Simulation summary

[GGA-PBE] hexagonal As4ClKO6 (P6/mmm): net spin moment = 0.0 Bohr magnetons per atom
[HSE] tetragonal LiN2Nb (I41md): calculated band gap E_g = 1.8 eV
[r2SCAN+rVV10] orthorhombic CrK3S4 (Fmm2): mean atomic volume = 27 Å³ per atom
[GGA-PBE] monoclinic double perovskite CaMoO6Sr2: mean atomic volume = 14 Å³ per atom [experiment: volume 13.79 Å³/atom (diffraction)]
[GGA-PBE] orthorhombic Cs5HoTe4 (Pmmn): formation energy per atom = -1.1 eV atom⁻¹
[HSE] hexagonal CNa2O3 (P-62m): mean atomic volume = 11 Å³ per atom [experiment: CNa2O3 (C2/m): volume 11.56 Å³/atom (295 K, diffraction)]
[HSE] trigonal Br2Mn (P-3m1): calculated band gap E_g = 4.6 eV [experiment: Br2Mn (P-3m1): band gap 5.1 eV (film, 2 layers, 1.7 K, scanning tunnelling spectroscopy)]
[GGA-PBE] tetragonal BIn2PrRu2 (P4/mmm): mean atomic volume = 19 Å³ per atom
[r2SCAN+rVV10] rhombohedral Au2CsTe (R-3m): density ρ = 7.54 g/cm3, E_coh per atom = 3.04 eV atom⁻¹
[HSEsol] orthorhombic KSb (C2221): mean atomic volume = 39 Å³ per atom [experiment: KSb (P21/c): volume 37.39 Å³/atom (diffraction)]
[r2SCAN+U] monoclinic Cl6Li3Mn (C2): formation energy per atom = -1.7 eV atom⁻¹
[GGA-PBE] cubic ClLi (Pm-3n): net spin moment = 0.0 Bohr magnetons per atom
[r2SCAN+rVV10] hexagonal Br2Sn (P63/m): valence-band-edge weight projected onto tin s orbitals = 25 %
[HSE] cubic Cs2F6ScTl (Fm-3m): calculated min. direct gap = 6.60 eV
[r2SCAN+U+rVV10] orthorhombic I2Mn (Ibam): calculated min. direct gap = 3.59 eV [experiment: I2Mn (P-3m1): band gap 4.4 eV (film, 1 layer, scanning tunnelling microscopy and spectroscopy)]
[HSEsol] orthorhombic CuMgP (Pnma): calculated band gap E_g = 0.5 eV
[HSE] monoclinic BiCaClO2 (P21/m): calculated band gap E_g = 4.6 eV
[HSEsol] rhombohedral As7Rb3 (R3m): net spin moment = 0.0 Bohr magnetons per atom
[Slack's formula on r2SCAN+rVV10's elastic constants] BaBeSi2Te6 (P1): phonon thermal conductivity at T = 300 K (Slack model) = 1.2 W/m·K
[r2SCAN+U] CaVO3 (P21/c): formation energy per atom = -2.9 eV atom⁻¹
[HSE] rhombohedral AuPSe (R-3): calculated band gap E_g = 1.9 eV
[r²SCAN] stannite-type Cu2MgSe4Sn: calculated band gap E_g = 0.2 eV
[GGA-PBE] monoclinic Cr2K3NaO10 (C2/m), nonmagnetic calculation: density ρ = 2.59 g/cm3, E_coh per atom = 4.31 eV atom⁻¹
[r2SCAN+rVV10] inverse trirutile Mn2O6Te (P42/mnm): calculated band gap E_g = 0.5 eV
[r2SCAN+rVV10] monoclinic Au2NO5 (C2/m): formation energy per atom = 0.0 eV atom⁻¹
[GGA-PBE] triclinic ClNa4O4V (P-1): formation energy per atom = -2.1 eV atom⁻¹
[r²SCAN] rhombohedral B2MgO6Sn (R-3c): net spin moment = 0.0 Bohr magnetons per atom
[r2SCAN+U+rVV10] monoclinic CsFeO2 (Cc): formation energy per atom = -1.8 eV atom⁻¹
[r²SCAN] fergusonite LaNbO4 (C2/c): bulk modulus B_0 = 103 GPa [experiment: bulk modulus 111 GPa]
[a study of an altermagnet's splitting in HSE06 (with r2SCAN+rVV10's k-mesh correction)] tetragonal AgCsF6Fe (P41) (remark: from a coarse k-mesh): mean altermagnetic spin-splitting energy calculated with the HSE06 hybrid functional = 0.037 eV
[r2SCAN+U] Na2VF6 (P-31m): mean atomic volume = 13 Å³ per atom
[r²SCAN] CPbZr2 MAX phase: formation energy per atom = -0.8 eV atom⁻¹